First-principles data

Task: estimate the r²SCAN result for CaHgGeO4 (space group Cmcm).
Answer: volume 14 Å³/atom

Q: What does r²SCAN give for palladium hydride (space group P6<sub>3</sub>mc)?
A: The volume is 9 Å³/atom.
Measurements on PdH (Fm-3m) find a volume of 8.52 Å³/atom (diffraction).

Task: estimate the r²SCAN+rVV10 result for AlLiCs<sub>2</sub>Sb<sub>2</sub> (space group Ibam).
Answer: volume 34 Å³/atom

Task: estimate the GGA-PBE result for Rb<sub>3</sub>Cl<sub>2</sub> (space group P-3m1).
Answer: volume 48 Å³/atom

Task: estimate the r²SCAN result for MoCdSr<sub>2</sub>O<sub>6</sub> (space group C2/m).
Answer: volume 14 Å³/atom

Task: estimate the r²SCAN result for IrRhLu<sub>2</sub> (space group Fm-3m).
Answer: volume 19 Å³/atom

Task: estimate the r²SCAN result for LaAgNb4O12 (space group Pm).
Answer: volume 14 Å³/atom

Q: What does r²SCAN give for Sc<sub>3</sub>Dy<sub>2</sub>S<sub>6</sub> (space group C2/m)?
A: The volume is 21 Å³/atom.

Task: estimate the r²SCAN+rVV10 result for SnSrSb<sub>2</sub> (space group P4/mmm).
Answer: volume 29 Å³/atom

Q: What does r²SCAN give for SnIr<sub>2</sub>Li (space group Fm-3m)?
A: The volume is 15 Å³/atom.

Task: estimate the r²SCAN result for YLuO<sub>2</sub>Te (space group P-3m1).
Answer: volume 18 Å³/atom

Q: What does GGA-PBEsol give for KNaNb2O6 (space group R3)?
A: The volume is 13 Å³/atom.

Task: estimate the r²SCAN result for CsY(SO3)2 (space group Pa-3).
Answer: volume 16 Å³/atom

Task: estimate the r²SCAN result for NbCuBe4 (space group F-43m).
Answer: volume 10 Å³/atom

Q: What does r²SCAN give for IrBaRbH<sub>6</sub> (space group R-3m)?
A: The volume is 15 Å³/atom.

Q: What does r²SCAN give for Al<sub>4</sub>Ba (space group I4/mmm)?
A: The volume is 24 Å³/atom.